Computed values

| formula | space group | case | theory | remark | result | observed |
|---|---|---|---|---|---|---|
| Mn2NiSi | I-4m2 | (100) surface, 5.4 Å film | PW91 | - | net spin moment 1.36 μ_B/atom | - |
| NaSrAs | P$\bar{6}$2m | neutral Na vacancy, 27-atom host supercell | PBE+D3(BJ) | doubtful: the moment doesn't fit the electron count, so bands are partly filled on this k-mesh | cell spin magnetic moment 0.768 μB; largest on-site spin moment 0.181 μB | - |
| Ta$_{2}$Nb$_{4}$AsP$_{5}$ | Imm2 | Zr-for-Nb substitution (site 4 of 4), 12.5% Zr doping | HSEsol | - | theoretical energy gap between occupied and unoccupied states 0.000 eV | - |
| Hg$_{8}$S$_{3}$Se$_{3}$Te$_{2}$ | P3m1 | neutral Hg vacancy (site 8 of 8), vs. pure elements, 48 atoms/cell | PET-MAD-S 1.6 (machine-learned potential) | - | defect formation energy 1.75 eV | - |
| Ti2TaNi2Al11 | P4mm | neutral Ni vacancy (next to 12 Al), 32-atom cell, from the pure elements | PBE | - | defect formation energy 2.29 eV | - |
| Cu$_{3}$In$_{2}$AlO$_{6}$(100) surface | C2/m | 5.1 Å thick layer | MACE-MPA-0+D3(BJ) (machine-learned potential) | - | specific surface energy 1.61 J m-2 | - |
| ordered Hf$_{0.5}$Zr$_{0.5}$N(110) surface | P4/mmm | 4.6 Å thick layer | PBEsol | - | DOS within ~0.2 eV of E$_{F}$ 0.503 states/eV per atom | - |
| Cu$_{3}$Al | P2$_{1}$/m | - | PBE | - | DOS within ~0.4 eV of E$_{F}$ 0.260 states/eV per atom | - |
| CoNiSi4 | P4/mmm | Fe substituting for Co, 1 in 4 | PBE | - | unit-cell parameter a 3.807 angstrom; cell parameter along the c axis 5.382 angstrom; ⟨d⟩ from the doped site to its 8 NNs 2.309 angstrom; atomic volume change ΔΩ/Ω$_{0}$ 0.109 % | - |
| Sr$_{3}$As$_{4}$(010) surface | Fdd2 | 4.4 Å thick layer | PBEsol | - | EA 2.39 eV | - |
| lanthanum lutetium oxide (LaLuO$_{3}$) | P3m1 | (11$\bar{2}$0) surface, 7.5 Å thick layer | PBE | - | theoretical VBM–CBM gap 2.80 eV | bulk LaLuO3 (perovskite, Pnma): optical gap 5.6 eV |
| LiGa3 | Pm-3m | (111) surface, 7.0 Å film | PBEsol | - | work function 4.04 eV | - |
| ordered NiGe$_{0.5}$Si$_{0.5}$(010) surface | P2$_{1}$/m | 6.8 Å thick layer | PBE | doubtful: it includes the strain energy of another functional's geometry | specific surface energy 1.61 J m-2 | - |
| ZnSiSb$_{2}$ | R3m | Ag-for-Zn substitution, on 1 of 7 sublattice sites | PBE+D3(BJ) | - | substitution energy E$_{sub}$ 0.78 eV | - |
| VOCl | - | neutral O vacancy in a sheet, 24-atom cell, from the pure elements | PBEsol | - | defect formation energy 4.99 eV | - |
| TaW2 | Fmmm | neutral W-on-Ta antisite, under -1.2% of biaxial strain in the (001) plane ({110} on the underlying cubic axes), 36-atom cell, Ta-rich | SevenNet-l3i5 (machine-learned potential) | - | defect formation energy 0.09 eV | - |
| LiCa2Ag3 | P-3m1 | - | PBE | - | DOS within ~0.4 eV of E$_{F}$ 0.480 states/eV per atom; highest Γ-point phonon frequency of the simulation cell 217.7 cm-1 | - |
| pyrite-type platinum diantimonide | Pa$\bar{3}$ | neutral Sb on the Pt site, 48-atom host supercell | PBE | - | DOS within ~0.4 eV of E$_{F}$ 0.248 states/eV per atom | - |
| ordered Sn$_{0.5}$Ge$_{0.5}$O$_{2}$ | P2$_{1}$/c | - | PBEsol | - | unit-cell parameter a 4.909 angstrom; lattice parameter b 4.913 angstrom; cell parameter along the c axis 4.931 angstrom; crystal density 7.142 g cm⁻³; ⟨d$_{NN}$⟩ 1.921 angstrom; ∠(a, c) of the conventional cell 93.33 degrees | - |
| rock-salt lead selenide(001) surface | Fm$\bar{3}$m | 9.1 Å thick layer | HSE06@PBE | - | VBM depth below vacuum 4.65 eV | - |
| SiSSe | P3m1 | 2D sheet, layer number N = 1 | HSE06 | - | theoretical lowest direct bandgap 2.249 eV | - |
| ordered Sn$_{0.5}$Ge$_{0.5}$ | P6$_{3}$mc | - | PBEsol | - | DOS within ~0.4 eV of E$_{F}$ 0.083 states/eV per atom; Hill-averaged shear modulus G$_{H}$ 31.77 GPa; modulus of elasticity (Hill average) 79.44 GPa; elastic tensor component C$_{11}$ 99.71 GPa; elastic tensor component C$_{12}$ 34.75 GPa; elastic tensor component C$_{13}$ 22.92 GPa | - |
| gallium nitride (GaN) | - | - | SevenNet-l3i5 (machine-learned potential) | - | V/N 11.7 A^3/atom | volume 11.52 Å³/atom (diffraction) |
| wurtzite InSb | P63mc | (10-10) surface, 16.1 Å film | PBE | - | theoretical lowest direct bandgap 0.284 eV | bulk InSb (F-43m): band gap 0.16 eV |
| TlInV$_{2}$O$_{6}$ | R3 | - | PBEsol+U | - | theoretical VBM–CBM gap 2.37 eV | - |
| TiMoS2Te2 | P3m1 | - | PBE+D3(BJ) | - | V/N 21.1 A^3/atom | - |
| K$_{2}$SnTe$_{3}$(001) surface | Cmce | 13.3 Å thick layer | AM05 | doubtful: it includes the strain energy of another functional's geometry | specific surface energy 0.18 J m-2 | - |
| Ta$_{3}$Mo$_{2}$(010) surface | Fmmm | 6.9 Å thick layer | BLYP | doubtful: it includes the strain energy of another functional's geometry | specific surface energy 2.07 J m-2 | - |
| BaSrPt$_{2}$Sb$_{6}$ | C2 | neutral Sb vacancy (site 2 of 3), 30-atom host supercell | PBEsol | - | DOS within ~0.4 eV of E$_{F}$ 0.460 states/eV per atom | - |
| B2 CoFe | - | - | r2SCAN | - | N(E$_{F}$) 0.324 states/eV per atom; mean carrier speed at the Fermi energy 6.366 10⁵ m/s; spin polarization near the Fermi level -12.17 %; largest on-site spin moment 3.112 μB | ordered moment 3.05 μB (ordered CsCl type, for Fe, approximate) |
| ZnWO4 | P2/c | (001) surface, 10.0 Å film | PBEsol | - | VBM depth below vacuum 7.55 eV | - |
| Re$_{2}$Ni$_{4}$GaAl(100) surface | C2/m | 3.5 Å thick layer | r2SCAN | doubtful: it includes the strain energy of another functional's geometry | specific surface energy 2.39 J m-2 | - |